Computed values

Ga2PSb [Pmc21] by DFT (r2SCAN) → volume 24.2 Å³/atom
K2ZnO2 [I4/mmm] by hybrid DFT (HSE06) → calculated smallest direct gap 3.491 eV
PdPtF6 [R-3, #148], -1% uniaxial strain along [0001] by hybrid DFT (HSE06) (remark: doubtful: it relaxed to a cell whose proportions differ from the given one's by over 8%) → volume 14.7 Å³/atom [experiment: unstrained PdPtF6 (R-3): volume = 13.11 Å³/atom (diffraction)]
Hf2NbAu [P4/mmm, #123] by DFT (r2SCAN) → density of states within about 0.4 eV of the Fermi level 0.955 states/eV per atom, highest zone-centre vibration of the computed cell 194.2 cm⁻¹